Within r2SCAN, a (11-21) slab of ScSn2 in P6_222, No. 180 is found to have a work function of 3.79 eV. AcInN2 in Pnma, No. 62 was studied in r2SCAN, where its net magnetic moment equals 0.00 μB/atom. Within r2SCAN, a neutral Mg vacancy in MgTlAs in P21/m is found to have a change of the net moment by a vacancy of 0.00 μB. Hg4TeSeS2 in I-42m, No. 121 was studied in r2SCAN+rVV10, where its density equals 7.79 g/cm³, its energy above competing phases equals 45 meV/atom, its cohesive energy equals 1.97 eV/atom and its states at Fermi level equals 0.01 per eV per atom. Within r2SCAN, ZrTa4S in P4/nmm, No. 129 is found to have a net magnetic moment of 0.00 μB/atom. Within r2SCAN, a (10-16) slab of MgPt2Si in P6_3/mmc, No. 194 is found to have a work function of 4.26 eV. InAl3N4 in Pmn21 was studied in HSE06, where its volume equals 11.5 Å³/atom. A (10-12) slab of Be3Rh2I12 in P622, No. 177 was studied in r2SCAN (remark: may be polar), where its surface energy equals 0.09 J/m2. A (0001) slab of La5Sn3Se in P6_3/mcm, No. 193 was studied in LDA, where its surface energy equals 0.97 J/m2. KSc3S5 in Pnma was studied in r2SCAN+rVV10, where its volume equals 22.9 Å³/atom. Fe9GaGe2 in I4/mmm was studied in r2SCAN, where its formation energy equals -0.04 eV/atom. Within r2SCAN, Ni3Pt8Cu in C2/m, No. 12 is found to have a density of 17.88 g/cm³, an energy above competing phases of 19 meV/atom, a cohesive energy of 5.40 eV/atom and a states at Fermi level of 0.71 per eV per atom. Within r2SCAN+rVV10, VSbS3 in R-3, No. 148 is found to have a volume of 22.1 Å³/atom. The (111) surface of GaAlF6 in Fm-3m was studied in r2SCAN, where its surface energy equals 1.05 J/m2. Sb substituting for Te in B3 magnesium telluride was studied in r2SCAN+rVV10, against HSE06's band edges, where its defect's donor level, below the conduction-band bottom equals 2.84 eV, its defect's acceptor level, above the valence-band top equals 1.22 eV, its defect's deepest level, from the nearer band edge equals 1.22 eV, its peak energy of the acceptor's emission equals 1.67 eV and its defect's classical barrier to capture equals 1.57 eV. Within r2SCAN, pyrochlore Y2Mn2O7 is found to have a volume of 11.0 Å³/atom. In experiments on it, the volume is 11.06 Å³/atom (298 K, diffraction). A H interstitial defect in monocalcium aluminate in P2_1/m, No. 11 was studied in derived from HSE06, and from the study of a defect (r2SCAN, against HSE06's band edges), where its formation energy of H⁺ at hydrogen's donor level equals 2.40 eV. calcium titanate-type magnesium aluminate was studied in HSE06, where its calculated band gap equals 7.18 eV. A (10-10) slab of Li4CaZn in P-6m2, No. 187 was studied in PET-MAD, where its adsorption energy of whole N2 by a learned potential, which relaxed the structures equals -2.19 eV. A (21-2) slab of Bi23IrO36 in P1, No. 1 was studied in r2SCAN (remark: may be polar), where its surface energy equals 0.42 J/m2. Within r2SCAN+rVV10, Zn3Al2GeSe8 in P-4, No. 81 is found to have a shear modulus of 28 GPa and a Young's modulus of 69 GPa. Within r2SCAN, layered perovskite KLaTiO4 is found to have a formation energy of -3.27 eV/atom. A (001) slab of Ba4B11O20F in Cmc2_1, No. 36 was studied in r2SCAN (remark: perhaps lowered by a distortion), where its surface energy equals 1.08 J/m2. Na2CdOsN4 in I-42m, No. 121 was studied in r2SCAN, where its net magnetic moment equals 0.00 μB/atom. Within r2SCAN+rVV10, Y3InSe5 in P2_1/m, No. 11 is found to have a volume of 28.1 Å³/atom. Zr6Sn2C in Fm-3m was studied in PBEsol, where its shear modulus equals 34 GPa and its Young's modulus equals 95 GPa. The (11-21) surface of Ni2BiTe in P-6m2 (slab: large) was studied in r2SCAN, where its adsorption energy of F by r2SCAN equals -0.24 eV. A (210) slab of Ra2InPaO6 in Fm-3m, No. 225 was studied in r2SCAN, where its surface energy equals 1.11 J/m2. VWIn in P4/nmm, No. 129 was studied in r2SCAN, where its largest atomic moment equals 1.22 μB, its magnetisation equals 0.00 T, its size of the spin polarisation at Fermi level equals 0.00 % and its lead of parallel spins over the best other order equals -4.4 meV per magnetic atom. Ni6GeO8 in Fm-3m, No. 225 was studied in r2SCAN+U, where its density equals 6.31 g/cm³. Rh2(TeO3)3 in Pnma, No. 62 was studied in r2SCAN, where its density equals 6.13 g/cm³, its energy above competing phases equals 52 meV/atom and its cohesive energy equals 4.04 eV/atom. BaIrO3 in Pnma was studied in r2SCAN, where its mean surface energy of the equilibrium shape equals 0.70 J/m², its share of the equilibrium shape on its main form of face equals 47 %, its flatness of the equilibrium shape equals 1.08, its elongation of the equilibrium shape equals 2.16, its sphericity of the equilibrium shape equals 0.85 and its formation energy of a 5 nm particle equals -1.734 eV per atom.